FeCo₃H (I4mm) by DFT (r2SCAN) → volume 9.2 Å^3/atom
Na₃FeF₆ (Fm3̄m) by r²SCAN+U → volume 13.4 Å^3/atom [experimental value: Na3FeF6 (P21): volume 12.60 Å³/atom (diffraction)]
K₂MnCl₆ (Fm3̄m) by r²SCAN+U → volume 25.4 Å^3/atom [experimental value: volume 24.92 Å³/atom (diffraction)]
Fe₂ClF₅ (I4₁md) by r²SCAN+U → volume 18.8 Å^3/atom
KCaNi₂H₆ (Fm3̄m) by DFT (r2SCAN) → volume 8.9 Å^3/atom
ReOs (Pmma) by DFT-PBE → volume 14.6 Å^3/atom
Mo₃B₄ (Immm) by DFT (r2SCAN) → volume 9.6 Å^3/atom
SrMnH₃ (P4/mmm) by DFT (r2SCAN) → volume 11.5 Å^3/atom